Simulation summary

compound	symmetry	system	functional	remark	calculated smallest valence-to-conduction band gap at the same k-point [eV]	measured
GaInSTe	Pm	(001)-plane biaxial strain: +1.6%	HSE06@PBE	-	1.480	-
KCsSe	F4̄3m	-	GW (G0W0@PBE)	-	3.804	-
CsCl-type RbI	Pm-3m	+1% biaxial strain in the (001) plane	HSE06@PBE	-	4.642	unstrained RbI (rocksalt, Fm-3m): band gap 6.1 eV
AgInBr2	P-3m1	+4.5% biaxial strain in the (0001) plane, other dimensions held	B3LYP	-	2.921	-
BiSc₃O₆	R3	+0.5% [0001] uniaxial strain	PBE	-	3.116	-
GaSbN₂	P3m1	under 0.5 GPa	GW (G0W0@PBE)	-	0.999	-
Pb2SSe	R-3m	-	HSE06	-	0.673	PbS0.5Se0.5 (alloy, Fm-3m): band gap 0.33 eV (300 K)
hexagonal tungsten disilicide	-	-	HSE06	-	1.202	-
CsGeBr₂I	Amm2	-	PBE	-	0.901	-
In₂GeSiO₇	Cm	-	PBEsol0	-	4.622	-
BiPb2TaO6	Fm-3m	-	LDA	-	1.004	-
wurtzite cadmium selenide	P6₃mc	-	TASK	-	2.018	band gap 1.75 eV (wurtzite, 298 K)
γ-copper(I) iodide	-	(111)-plane biaxial strain: -2.25%	PBE0	-	2.914	unstrained CuI (F-43m): band gap 2.95 eV (298 K)
AlGa₄InP₆	P3m1	at the lattice parameters of InGa₄AlAs₆	r2SCANh	-	1.516	-
TiSe₂O₆	P2₁/c	(001)-plane biaxial strain: -0.8%	PBE0	-	4.675	-
CuAuCsCl₃	Ama2	-	r²SCAN	-	1.292	-
Ca₆As₂Cl₃Br₃	Pmmm	-	PBE0	-	3.213	-
SrPbTi2O6	P4/mmm	-	MS2	-	2.425	-
marcasite ruthenium diphosphide	-	uniaxial [100] strain of +3%, laterally clamped	HSE06@PBE	-	1.627	-
zinc-blende indium phosphide	F4̄3m	(001)-plane biaxial strain: +2%	HSE06	-	1.087	unstrained InP (zincblende, F-43m): band gap 1.42 eV (0 K)
Zr₂HfPb₃O₉	Cmmm	-	HSE06@PBE	-	3.511	-
ZnMg₃O₄	Pm3̄m	-	PBEsol	-	3.356	-
TiHfS₄	P3̄m1	(0001)-plane biaxial strain: -2%	LDA	doubtful: the gap is so narrow that the bands may be crossed or inverted	0.369	-
wurtzite zinc sulfide	-	(0001)-plane biaxial strain: +2%	GLLB-SC	-	3.380	unstrained ZnS (2H, P63mc): band gap 3.91 eV (2 K, gap at Gamma)
YTaO4	I-4m2	-	HSE06@PBE	-	4.854	YTaO4 (C2/c): optical gap 5.0 eV (single crystal, absorption edge from Tauc plots of polarized transmittance)
Sc₂O₂Se	I4/mmm	under 3 GPa	AM05	-	2.026	-
θ-Al2O3	C2/m	-1% biaxial strain in the (001) plane	HSE06@PBE	-	6.737	unstrained Al2O3 (R-3c): band gap 9.0 eV
TlPt₂S₃	P3̄m1	(0001)-plane biaxial strain: -1.5%	HSE06@PBE	-	1.806	-
Na₄AgCl₅	Immm	(001)-plane biaxial strain: -4.5%	revTPSS	-	3.421	-
MgZnAl4O8	F-43m	+1.5% biaxial strain in the (111) plane	HSE06@PBE	-	6.051	-
rhombohedral barium titanate	R3m	-3.6% [11̄00] uniaxial strain	HSE06	-	4.462	unstrained BaTiO3 (tetragonal, P4mm): smallest direct gap 3.05 eV (single crystal, 298 K, from k^2 extrapolation, optical absorption edge)
SnGe13	Cm	-3% biaxial strain in the (010) plane, other dimensions held	PBE0	doubtful: the step to a band edge, which was taken from another method's bands, may not hold here	1.095	-